Ruddlesden–Popper K2SrTa2O7, neutral O monovacancy (VO) (site 3 of 3), periodic cell with 24 atoms by GGA-PBEsol -> calculated largest energy gap near the Fermi level 1.927 eV, calculated energy gap between occupied and unoccupied states 0.000 eV [expt.: K2SrTa2O7 (I4/mmm): optical gap 3.8 eV (roughly, at an unstated temperature, by diffuse reflectance, on a powder)]